Calculated properties

| Formula | Symmetry | Case | Method | Remark | Result | experiment |
|---|---|---|---|---|---|---|
| potassium aluminate (KAlO2) | P41212, No. 92 | - | HSE06 | - | calculated smallest direct gap 5.572 eV | - |
| Sn2TiSe4Te2 | C2/m, No. 12 | - | rVV10 | without LO-TO splitting | highest zone-center phonon 229 cm⁻¹ | - |
| CdHg6Te7 | R3m | - | r2SCAN | - | formation energy -0.25 eV per atom | - |
| BaPb2SnTe4 | P2/m, No. 10 | - | PBEsol | - | volume 35.0 Å³ per atom | - |
| Ca2ScTaO6 | I4/m, No. 87 | - | WC | doubtful | hole mass (harmonic mean over directions) 0.788 m_e | - |
| C15 TiCo2 | Fd-3m, No. 227 | +3% equibiaxial strain in (110), other strain components zero | PET-MAD-S 1.6 (machine-learned potential) | without LO-TO splitting | highest zone-center phonon 354 cm⁻¹ | - |
| Ba4N2HI | R-3m, No. 166 | - | HSE06 | - | lowest optical phonon at the zone centre (negative if imaginary) 24.31 cm⁻¹ | - |
| TiIrRhSn | I-4m2 | - | SevenNet-0 (machine-learned potential) | - | volume 16.0 Å³ per atom | - |
| gamma-iron disilicide | - | -1% biaxial strain parallel to (111) | r2SCAN | - | volume 12.6 Å³ per atom | unstrained FeSi2 (P4/mmm): volume = 12.47 Å³/atom (diffraction) |
| CaZrPbO5 | P-1, No. 2 | ε_[100] = +2.4%, uniaxial | r2SCAN | - | static dielectric constant 41.0 | - |
| Rb2SnF2Cl4 | C2/m, No. 12 | - | r2SCAN0 | - | volume 26.7 Å³ per atom | - |
| SrMgPtGe2 | I-4m2 | +0.75% biaxial strain in the (001) plane | PBEsol | - | lowest optical phonon at the zone centre (negative if imaginary) 70.80 cm⁻¹ | - |
| Ta2Nb2AsBi3 | Pmm2, No. 25 | - | HSE06 | - | density of states within about 0.2 eV of the Fermi level 0.208 states/eV per atom | - |
| wurtzite-derived Zn2PN3 | - | ε_[100] = +2%, uniaxial | HSE06 | - | calculated smallest direct gap 4.931 eV | - |
| aluminum monoxycarbide (Al2CO) | R-3m, No. 166 | +3% equibiaxial strain in (11-20), other strain components zero | vdW-DF | - | calculated smallest direct gap 0.391 eV | - |
| L12 Pt3Cd | - | +0.8% biaxial strain parallel to (001) | GAM | - | density of states within about 0.2 eV of the Fermi level 1.044 states/eV per atom; mean Fermi velocity 3.720 10⁵ m/s; energy relative to the unstrained cell 0.787 meV/atom; mean in-plane stress, positive in tension 0.990 GPa | - |